First-principles data

compound	symmetry	case	expt.	method	result
Li2CaSn2	I4/mmm	-	-	GGA-PBE	average volume per atom 24.6 Å3/atom
NaInSe2	R-3m	-	-	HSE	calculated Eg (direct) 2.11 eV
Th3P4-type La3Se4	-	-	formation enthalpy -1340 kJ/mol, or -1.984 eV/atom (298 K)	r²SCAN+rVV10	ΔHf -2.33 eV atom⁻¹
MoAsTe	R-3m	-	-	r²SCAN+D4	net magnetization 0.00 Bohr magnetons per atom
CsB3O5	P212121	gap: HSE06, wavelength: 589, thickness: 500	-	r²SCAN with independent particles and HSE06's gap, at 589 nm	index of refraction at λ = 589 nm (if hν is below the direct bandgap) 1.58; birefringence Δn at 589 nm for a photon energy below the direct gap 0.039
AuScS2	R-3m	-	-	r²SCAN	average volume per atom 22.8 Å3/atom
K5Pd2As2	Cmcm	-	-	r²SCAN, from the Fermi surface	average unscreened plasma frequency 1.50 eV
Cs3IO5	Cmcm	-	-	HSE	net magnetization 0.00 Bohr magnetons per atom
orthorhombic Sb2S3	-	-	-	DD-r²SCANH with spin-orbit coupling	energy by which the lowest direct gap exceeds the band gap with the DD-r2SCANH functional 0.09 eV
K2NiF4-type Ca2GeO4	-	-	-	HSE	calculated E_gap 5.12 eV
Ti2Os	P-3m1	-	-	r²SCAN	net magnetization 0.42 Bohr magnetons per atom
CsLiThSe3	Cmcm	-	-	r²SCAN+rVV10	net magnetization 0.00 Bohr magnetons per atom
SrAuIn2	Cmcm	-	-	r²SCAN	crystal density 8.36 g/cm3; energy above the convex hull of competing phases 6 meV/atom; cohesive energy of the solid 3.14 eV atom⁻¹; density of states at the Fermi energy 0.31 per eV per atom
Mg3O2(OH)2	P-3m1	-	-	HSE	calculated Eg (direct) 6.00 eV
CaZn2AsP	P3m1	carriers: holes	-	a model fitted to full electron-phonon transport (PBEsol, on bands fitted to HSE06's, with spin-orbit coupling)	optimised power factor S²σ for hole doping (directional mean, model calibrated on full matrix elements) 6.9 μW/(cm K²)
AsPS4	C2221	-	-	HSE06+D3	net magnetization 0.00 Bohr magnetons per atom
BeZn2P2	I-42d	temperature: 300	-	self-consistent phonons (a learned potential corrected by r²SCAN, on DFT's structure as the potential relaxed it when warm)	static frequency of the softest supercell mode at 300 K from SCPH with an r2SCAN-corrected MLIP 47 cm^-1; lowest cell-doubling ω_static (SCPH, 300 K, r2SCAN-corrected MLP) 50 cm^-1; static frequency of the lowest Γ-point optical phonon at 300 K from SCPH with an r2SCAN-corrected potential 73 cm^-1; static frequency of the lowest zone-center optical phonon, if polar, at 300 K (SCPH, r2SCAN-corrected potential) 73 cm^-1; anharmonicity score σ^A at 300 K from SCPH using an r2SCAN-corrected MLIP 0.32; volume at 300 K from SCPH with an r2SCAN-corrected machine-learned potential 16.75 Å3/atom
MoMn2P12	C2/c	-	-	HSE	calculated E_gap 0.76 eV
Na2Sr3	P63/mmc	-	-	phonons alone in r²SCAN, at 300 K	electron mean free path λ at 300 K (r2SCAN) 17.4 nm
LaPd5	P6/mmm	-	-	GGA-PBEsol	ΔHf -0.55 eV atom⁻¹
ScZr2Sn	Cmcm	-	-	r²SCAN	net magnetization 0.00 Bohr magnetons per atom
L21 Pd2HfAl	-	-	-	r²SCAN+rVV10	net magnetization 0.00 Bohr magnetons per atom
YCoH3	Pm-3m	-	-	r²SCAN	ΔHf -0.44 eV atom⁻¹
CeThSi4	P6/mmm	-	-	phonons alone in PBEsol, at 300 K	electron mean free path at 300 K 8.4 nm
Tc2Pd4N	R-3m	-	-	r²SCAN	net magnetization 0.00 Bohr magnetons per atom
NaTa(BO3)2	R-3	-	-	DD-r²SCANH with spin-orbit coupling	energy by which the lowest direct gap exceeds the band gap with the DD-r2SCANH functional 0.34 eV
SrMg2Pd2	Pnma	-	-	r²SCAN	ΔHf -0.55 eV atom⁻¹
YSbSe	P4/nmm	-	-	rev-vdW-DF2	average volume per atom 25.2 Å3/atom
CsNaAc2O4	R3m	-	-	r²SCAN	high-frequency dielectric constant 3.53; lowest zone-center optical phonon frequency 25 cm^-1; top of the phonon spectrum at Γ with the LO–TO correction applied 486 cm^-1; mean wavenumber of the polar vibrational modes 154 cm^-1; ionic contribution to the static dielectric constant 12.7
CsTi2Cu2As4	C222	-	-	r²SCAN	rms Fermi velocity 1.92 10⁵ m/s; middle plasma frequency divided by the lowest 4.7
CuSe	P4/nmm	-	-	r²SCAN+rVV10	net magnetization 0.00 Bohr magnetons per atom
ZnSbAs	Pna21	-	-	r²SCAN+D4	energy above the convex hull of competing phases 1 meV/atom